Calculated properties

Crystal & Space group & System & experiment & Method & Remark & Result \\
\hline
Na3Sb & Pmm2 & - & - & DFT (PBE) & doubtful & density of states within about 0.2 eV of the Fermi level 0.228 states/eV per atom; mean Fermi velocity 6.581 10⁵ m/s \\
intermetallic TiWNb₂Co₈ & P3m1, No. 156 & - & - & SevenNet-0 (machine-learned potential) & - & lowest optical phonon at the zone centre (negative if imaginary) 58.87 cm⁻¹ \\
ordered PdNiGe₀.₅Si₀.₅ & P-6m2, No. 187 & - & - & PET-OMat-S (machine-learned potential) & - & formation energy -0.30 eV/atom \\
BiSbTe₃ & - & sheet & - & RPBE+D3 & - & ionization potential 5.09 eV \\
intermetallic Pd₃Ni & C2/c, No. 15 & - & - & LAK & - & magnetic moment 0.50 μB/atom \\
indium aluminum antimonide (In₂AlSb₃) & I-4m2, No. 119 & - & - & PET-OMat-S (machine-learned potential) & - & formation energy -0.11 eV/atom \\
aluminum bismuth oxide (AlBiO₄) & I-4, No. 82 & - & - & DFT (PBEsol) & - & density 4.257 g/cm³; mean distance to the nearest neighbour 1.804 Å; lattice constant a 5.528 Å; lattice constant c 7.658 Å; mean distance from the Bi site to its 4 nearest neighbours 2.001 Å \\
CsAuTe & Pmma & -3.6% biaxial strain in the (001) plane & - & DFT (PBEsol) & - & lowest optical phonon at the zone centre (negative if imaginary) 36.78 cm⁻¹ \\
barium tungsten oxide (Ba₃WO₆) & R-3, No. 148 & - & - & WC & - & electron effective mass 1.00 m_e \\
ordered Zn₀.₅Cd₀.₅SiO₃ & Cm, No. 8 & +0.75% biaxial strain in the (010) plane & - & PBE+D3 & doubtful & hole mass (harmonic mean over directions) 0.872 m_e \\
barium nitride (BaN₂) & C2/c, No. 15 & -2.4% uniaxial strain along [100] & - & DFT (r2SCAN) & - & longest distance from Ba to its first shell of neighbours 3.055 Å; mean transverse strain 0.841 % \\
ordered PtGe₀.₅Si₀.₅ & P4/mmm, No. 123 & - & - & DFT (r2SCAN) & doubtful: it includes the strain energy of another functional's geometry & formation energy -0.15 eV/atom \\
lanthanum scandium hafnium oxide (LaScHf₂O₇) & C2, No. 5 & - & - & MACE-MPA-0+D3(BJ) (machine-learned potential) & without LO-TO splitting & highest zone-center phonon 758 cm-1 \\
HfSiO₄ & Imm2, No. 44 & on the lattice of GeSiO4 & - & DFT (PBEsol) & - & electron effective mass 0.65 m_e \\
NaTl-type NaIn & - & - & - & r2SCAN+SOC & - & density of states within about 0.2 eV of the Fermi level 0.165 states/eV per atom; mean Fermi velocity 6.740 10⁵ m/s \\
Tl2VCS & P-6m2 & - & - & HSEsol & - & computed band gap 0.00 eV \\
Mn6ZnSi4 & R-3m & - & - & DFT (PBE) & - & lattice constant a 5.026 Å; lattice constant c 18.77 Å \\
tantalum tungsten molybdenum phosphide (TaWMoP₃) & Amm2, No. 38 & - & - & DFT (PBE) & - & volume 15.1 Å³/atom \\
MoSSe & - & sheet, -3% biaxial strain in its plane & - & SCAN & - & electron affinity 3.94 eV \\
intermetallic NbRu₂Al & Fm-3m, No. 225 & - & volume 14.43 Å³/atom (diffraction) & PET-MAD-S 1.6 (machine-learned potential) & - & volume 14.6 Å³/atom \\
KSb2NbO6 & P4mm & - & - & SevenNet-0+D3(BJ) (machine-learned potential) & - & lowest optical phonon at the zone centre (negative if imaginary) -149.2 cm⁻¹ \\
YNbO₂Se₂ & P-4m2, No. 115 & - & - & SevenNet-l3i5 (machine-learned potential) & doubtful: it relaxed to a cell whose proportions differ from the given one's by over 8%; without LO-TO splitting & highest zone-center phonon 334 cm-1 \\
Pb3Sn2S2Se3 & R-3m & +1% biaxial strain in the (10-10) plane & - & DFT (PBE) & - & lattice constant a 4.275 Å; lattice constant c 53.13 Å; density 6.811 g/cm³; mean distance to the nearest neighbour 3.016 Å; shortest distance from Sn to its first shell of neighbours 2.942 Å; longest distance from Sn to its first shell of neighbours 3.042 Å \\
intermetallic TiVW & Imma, No. 74 & - & - & DFT (PBEsol) & - & density of states within about 0.2 eV of the Fermi level 1.358 states/eV per atom \\